Computed values

## RbAgO2 (Pmmm), neutral Ag interstitial, 32-atom cell
PBEsol results
remark: doubtful: the moment doesn't fit the electron count, so bands are partly filled on this k-mesh
net spin magnetisation per cell: 0.852 μ_B
maximum local spin moment: 0.066 μ_B

## HfTiSi, (101) film, about 10 Å thick (on the ordered crystal's own axes), with V for the outermost Ti
r²SCAN results
remark: doubtful
workfunction: 3.3 eV

## Hf₃N₈TiZr₄ (R-3m)
r²SCAN results
average DOS within approximately ±0.4 eV of the Fermi level: 0.332 states/eV per atom

## As₂BRb₃ (C2/c)
PBEsol results
computed largest gap near EF: 1.393 eV
computed gap between the highest occupied and lowest unoccupied levels: 1.393 eV

## CuNiZr₂ (P2₁/m), (010) face, 4.1 Å film
r²SCAN results
workfunction: 3.9 eV

## C₆Ta₃Ti₂W (P-1), neutral vacancy on the Ti sublattice, 24-atom cell
PBEsol results
average DOS within approximately ±0.4 eV of the Fermi level: 0.286 states/eV per atom

## FeCo3Ni3 (R3m), (11-20) surface, 6.1 Å film
r²SCAN results
surface energy σ: 2.4 J m-2

## Ga3AlBAs5 (Cm), (010) surface, 7.7 Å film
WC results
electron affinity: 4.2 eV

## C₂N₄Si (Pn-3m), Ir on the Si site, 1 in 8
PET-OMat-S (machine-learned potential) results
energy of substitution: 7.3 eV

## Fe₂Na₂OSe₂ (I4/mmm)
r²SCAN results
elastic tensor component C13: 28.75 GPa
elastic tensor component C33: 83.75 GPa
elastic tensor component C44: 23.15 GPa
maximum local spin moment: 3.431 μ_B
ν (Hill average): 0.286
longitudinal sound velocity vl (polycrystalline): 4.709 km/s
measured: ordered moment 3 μB (powder, for Fe, 57Fe Mössbauer hyperfine field extrapolated to 0 K)

## MnFeCoNi (P3m1), (11-20) surface, 3.7 Å film
PBEsol results
min. internuclear distance: 2.284 Å

## AgAlS₄Zn₂ (I-42m)
LDA results
formation energy from the elements: -0.9 eV/atom